## NiPtAl₂ [P4/mmm, tetragonal]
r2SCAN meta-GGA results
volume per atom: 13.2 Å³ per atom

## hcp Co, -1.6% uniaxial strain along [1-100]
MACE-MPA-0 (machine-learned potential) results
volume per atom: 10.8 Å³ per atom
observed: unstrained Co (P63/mmc): volume 11.07 Å³/atom (diffraction)

## BeCdHgS3 [Cm]
r2SCAN meta-GGA results
volume per atom: 21.3 Å³ per atom

## ScBi₂O₄Cl [P4/mmm, tetragonal]
HSE06 hybrid DFT results
volume per atom: 15.7 Å³ per atom

## Ta4Au [Fmmm], +0.8% biaxial strain in the (001) plane
GGA-PBEsol results
volume per atom: 17.6 Å³ per atom

## normal spinel MgAl₂O₄
GGA-PBEsol results
volume per atom: 9.5 Å³ per atom
observed: volume 9.45 Å³/atom (diffraction)

## BaBi2 [P21/m]
r2SCAN meta-GGA results
volume per atom: 38.5 Å³ per atom

## La₂Te₂S [R3̄m, rhombohedral], +3% biaxial strain in the (0001) plane
MACE-MPA-0+D3(BJ) (machine-learned potential) results
volume per atom: 35.4 Å³ per atom

## NpAsTe [P4/nmm, tetragonal], +2% uniaxial strain along [001]
GGA-PBEsol results
volume per atom: 24.0 Å³ per atom

## AuBe5-type UNi₅, +3% biaxial strain in the (001) plane
GGA-PBEsol results
volume per atom: 12.7 Å³ per atom

## B8 BeTe, at 10 GPa
GFN1-xTB (tight binding) results
volume per atom: 16.3 Å³ per atom

## Au₄In₃Sb [Pmmm, orthorhombic]
r2SCAN meta-GGA results
volume per atom: 22.9 Å³ per atom